First-principles data

Within r²SCAN, VCaS3 (Cmc21) is found to have a total magnetic moment per atom of 0.16 μB/atom.
Within HSE, Cr2GeN (P63/mmc) (on the lattice of Ti2GeN) is found to have a total magnetic moment per atom of 1.51 μB/atom.
SrMnIn3 (Pm-3m) was studied in GGA-PBEsol, where its total magnetic moment per atom equals 0.00 μB/atom.
KCrSe2 (R-3m) was studied in WC, where its total magnetic moment per atom equals 0.75 μB/atom. When it is measured, the saturation moment per atom is 0.6825 μB (in a saturating field, 2 K, vibrating-sample magnetometry).
Nb5CrMn4 (P4/mmm) (-1.5% biaxial strain in the (001) plane) was studied in r²SCAN (remark: doubtful: the run may have ended in a false, metastable or unconverged electronic or spin state), where its total magnetic moment per atom equals 0.00 μB/atom.
Within optB88-vdW, PtFeBa2N (P4/mmm) (at 4 GPa) is found to have a total magnetic moment per atom of 0.00 μB/atom.
NiCo3 (P63/mmc) (-2.4% uniaxial strain along [1-100]) was studied in r²SCAN, where its total magnetic moment per atom equals 1.49 μB/atom.
Within r²SCAN, NiRu2CoLa2 (C2/m) (on the lattice of La2IrRu2Ni) is found to have a total magnetic moment per atom of 0.26 μB/atom.
Within r²SCAN, Ni3Pt2Co2 (C2/m) (+2.4% uniaxial strain along [010]) is found to have a total magnetic moment per atom of 1.00 μB/atom.
Within PBEsol+SOC, U2NiZnSn2 (P-6m2) (+3% biaxial strain in the (0001) plane) is found to have a total magnetic moment per atom of 0.79 μB/atom.
ordered Fe2NiAl0.5Ga0.5 (P-4m2) was studied in r²SCAN, where its total magnetic moment per atom equals 1.30 μB/atom.
Within GGA-PBEsol, Ni5Pt2Fe2Mn (P4mm) is found to have a total magnetic moment per atom of 1.20 μB/atom.
VRb2Br5 (I4mm) (-1.6% uniaxial strain along [001]) was studied in HSE, where its total magnetic moment per atom equals 0.25 μB/atom.
Within WC, Cu2Mn2N (P4/mmm) is found to have a total magnetic moment per atom of 1.19 μB/atom.
V2CuO6 (P-1) (+1% uniaxial strain along [001]) was studied in r²SCAN, where its total magnetic moment per atom equals 0.11 μB/atom.
Within TM, ScMn2Al5 (I4/mmm) (+0.8% biaxial strain in the (001) plane) is found to have a total magnetic moment per atom of 0.00 μB/atom.